DFT results

1T-VSe2 in P-3m1 was studied in PBE+D3, where its bulk modulus equals 46 GPa. Experimentally, VSe2 (P-3m1) has a bulk modulus of 46.5 GPa (1T trigonal, 300 K, high-pressure powder x-ray diffraction).
hübnerite (MnWO4) was studied in PET-OMat, Reuss's bound at 300 K, on a structure that the potential relaxed and DFT didn't, where its bulk modulus equals 120 GPa. In experiments on MnWO4 (P2/c), the bulk modulus is 131 GPa (single crystal, high-pressure single-crystal diffraction of Macavei and Schulz).
Be3Al2Si6O18 beryl was studied in HSE06+D3, where its bulk modulus equals 191 GPa. Experiment gives it a bulk modulus of 181 GPa (beryl, 298 K, adiabatic, isotropic average).
Within revPBE, hexagonal HoMnO3 in P63cm, #185 is found to have a bulk modulus of 144 GPa.
Within revPBE, Re2C in P63/mmc is found to have a bulk modulus of 393 GPa. Experimentally, it has a bulk modulus of 375 GPa (single crystal, single-crystal XRD under compression).
ZnTe was studied in optB88-vdW, where its bulk modulus equals 45 GPa. When it is measured, the bulk modulus is 50.9 GPa.
hexagonal La2O3 was studied in DFT-PBE, where its bulk modulus equals 114 GPa. In the lab, it shows a bulk modulus of 113 GPa (powder, high-pressure equation of state).
Within rev-vdW-DF2, Reuss's bound, as under hydrostatic pressure, monoclinic CsH2PO4 in P21/m, #11 is found to have a bulk modulus of 23 GPa.
TiP-type MoC was studied in rVV10, where its bulk modulus equals 316 GPa.
Within RPBE, Reuss's bound, as under hydrostatic pressure, body-centered orthorhombic BeH2 is found to have a bulk modulus of 16 GPa.
Within revTPSS, NaCl-type CsH is found to have a bulk modulus of 9 GPa. In experiments on it, the bulk modulus is 8 GPa (powder, high-pressure X-ray diffraction).
ReB4 in P63/mmc was studied in optB86b-vdW, where its bulk modulus equals 311 GPa.